Calculated properties

Compound; Symmetry; Case; experiment; Functional; Calculated band gap [eV]
Cd4LaNaP4; P2/m, monoclinic; -; -; HSE06@PBE; 1.51
TiHfO4 (100) surface; P-421m, tetragonal; film 7.1 angstroms in thickness; TiHfO4 (orthorhombic, Pbcn): optical gap 3.42 eV (film, annealed, indirect allowed transition, XPS Hf:Ti 0.38:0.62, optical absorption); AM05; 2.59
AlGaNP (11-20) surface; P3m1, trigonal; film 8.7 angstroms in thickness; -; DFT-LDA; 0.67
BiTlSeTe (11-20) surface; R3m, rhombohedral; film 6.6 angstroms in thickness; -; HSE06@PBE; 0.64
GaInAl2O6; R3, rhombohedral; -; -; HSE06@PBE; 4.48
HInO2 (100) surface; Pmn21, orthorhombic; film 8.3 angstroms in thickness; HInO2 (Pmn21): optical gap 3.7 eV (at an unstated temperature, by diffuse reflectance, on a powder); PBE0@PBE; 3.85
GaInSSe; R3m, rhombohedral; atomically thin sheet, 3-layer; -; HSE06@PBE; 1.50
CdZnSe2; P3m1; (11-20) surface, 4.2 Å film; bulk CdZnSe2 (alloy, F-43m): band gap 2.1 eV (experimental value quoted from Adachi's 2009 compilation); PBE0@PBE; 3.96
NbTaMgO6 (100) surface; P-421m, tetragonal; film 9.5 angstroms in thickness; -; HSE06@PBE; 4.84
PdTe2; P-3m1; (10-10) surface, 10.5 Å film; bulk PdTe2 (C6, P-3m1): band gap 0 eV (a metal, no gap); r²SCAN+rVV10; 0.00
HfSiO4; Cmmm, orthorhombic; -; HfSiO4 (amorphous): band gap 6.0 eV; HSE06@PBE; 3.70
Ni2GeSi (010) surface; Pmc21, orthorhombic; film 11.3 angstroms in thickness; -; revPBE; 0.00
cassiterite (SnO2); -; (100) surface, film 4.8 angstroms in thickness; SnO2 (P42/mnm): band gap 3.6 eV (n-type); HSE06@PBE; 3.32
Pb5S2Se3 (110) surface; C2/m, monoclinic; film 4.1 angstroms in thickness; -; DFT-LDA; 0.62
rock salt AgCl (001) surface; -; film 5.6 angstroms in thickness; bulk AgCl (Fm-3m): band gap 3.25 eV (0 K, indirect); DFT (PBE); 1.40
ZnCa4O5; I4/m, tetragonal; -; -; RPBE; 3.30
AlIn3O6; Cm, monoclinic; -; -; PBE+D3(BJ); 1.64
SnSiGe2 (11-20) surface; R3m, rhombohedral; 4.2 Å layer with hydrogen surface passivation; -; DFT (PBE); 1.79
cubic antiperovskite Ba3NAs; -; -; -; HSE06 hybrid DFT; 0.71
GeSi2N4; P21/m; -; -; HSE06 hybrid DFT; 5.28
cubic CsO4Cl; F-43m, cubic; -; -; DFT (PBE); 5.33
SnGe3Se2S2; Pm, monoclinic; -; -; DFT (PBEsol); 0.00
w-InN (10-10) surface; -; film 6.1 angstroms in thickness; bulk InN (P63mc): band gap 0.7 eV (approximate); r2SCAN meta-GGA; 0.77
Au2Sc; -; film with its surfaces parallel to the (001) planes, film thickness ~13 Å; -; RPBE; 0.00
SiGeO4; C2221, orthorhombic; -; -; HSE06 hybrid DFT; 6.12
Sb2SeTe2; R3m, rhombohedral; atomically thin sheet, 2-layer; bulk Sb2SeTe2 (alloy, R-3m): band gap 0.42 eV (98 K, FTIR); HSE06 hybrid DFT; 0.62
PdPtSe2S2; P21/c, monoclinic; -; -; HSE06@PBE; 1.12
wurtzite AlP; P63mc; (11-20) surface, 13.5 Å film; bulk AlP (F-43m): band gap 2.45 eV (300 K, indirect absorption edge); HSE06@PBE; 2.49
BiI3; -; atomically thin sheet; -; r2SCAN meta-GGA; 2.92
hcp Ag (0001) surface; P63/mmc, hexagonal; film 18.8 angstroms in thickness; bulk Ag (phase not stated): band gap 0 eV (a metal, no gap); SCC-DFTB (tight binding); 0.00
moganite (SiO2); C2/c; (001) surface, 3.4 Å film; bulk SiO2 (quartz, P3121): band gap 9.0 eV (approximate); DFT (PBEsol); 4.73
rock salt BaSe; Fm-3m, cubic; -; band gap 3.6 eV; DFT (PBEsol); 1.84